crystal & space group & case & method & remark & result & measured \\
\hline
Sr$_{2}$ZnBi$_{2}$ & #72 & uniaxial strain ∥ [001]: +1.2% & DFT-PBE & - & energy relative to the unstrained cell 0.643 meV/atom; uniaxial stress, positive in tension 0.529 GPa & - \\
RuPBr & #187 & at 0.5 GPa & DFT (r2SCAN) & - & net moment 0.63 μB/atom & - \\
CsBa2PI2 & P-6m2 & +2.25% shear strain between [0001] and [11-20] & MACE-MPA-0 (machine-learned potential) & - & energy relative to the unstrained cell 0.554 meV/atom; shear stress 0.200 GPa & - \\
TlPbClI2 & P4/mmm & - & DFT-PBE & - & calculated smallest direct gap 1.154 eV & - \\
ZrWN$_{2}$ & #123 & at 4.5 GPa & DFT (LDA) & - & density of states within about 0.2 eV of the Fermi level 0.496 states/eV per atom; mean Fermi velocity 6.335 10⁵ m/s & - \\
Cs2NaAlCl6 & Fm-3m & -2% biaxial strain in the (001) plane & PBE+D3(BJ) & doubtful & hole mass (harmonic mean over directions) 1.558 m_e & - \\
Ga$_{2}$AlN$_{3}$ & #44 & uniaxial strain ∥ [010]: +2% & PET-OMat-S (machine-learned potential) & - & volume 11.5 Å³/atom & - \\
delafossite CuInO2 & R-3m & -3% biaxial strain in the (0001) plane & DFT-PBEsol & - & volume 13.1 Å³/atom & unstrained CuInO2 (R-3m): volume = 13.60 Å³/atom (diffraction) \\
CsGeI2Br & Pmmm & +1% biaxial strain in the (001) plane & DFT-PBEsol & doubtful & mean electron mass 0.20 m_e & - \\
Mg2SSe & P3m1 & - & DFT-PBEsol & - & hole mass (harmonic mean over directions) 0.763 m_e & - \\
Ba$_{2}$HfPbO$_{6}$ & #123 & - & MACE-MPA-0 (machine-learned potential) & - & shear modulus (Hill average) 73.11 GPa; Young's modulus (Hill average) 185.1 GPa; elastic constant C11 228.7 GPa; elastic constant C12 89.56 GPa; elastic constant C13 75.45 GPa; elastic constant C33 249.3 GPa & - \\
Pb$_{2}$MnN$_{2}$ & #139 & - & DFT-PBEsol & doubtful: it includes the strain energy of another functional's geometry & energy of formation 0.59 eV/atom & - \\
Au & Im-3m & - & DFT (r2SCAN) & doubtful & density of states within about 0.2 eV of the Fermi level 0.272 states/eV per atom & - \\
ordered Mg$_{0.5}$Zn$_{0.5}$O & #160 & +1% (0001) biaxial strain & HSE06@PBE & - & calculated smallest direct gap 3.305 eV & Mg0.5Zn0.5O (alloy, P63mc): band gap = 4.5 eV (film) \\
rhombohedral antimony & #166 & -1% (0001) biaxial strain & PBEsol+D3(BJ) & - & calculated band gap 0.00 eV & unstrained Sb (amorphous): band gap = 0.1 eV \\
LiNbBr$_{6}$ & #148 & - & DFT-PBEsol & - & volume 27.1 Å³/atom & - \\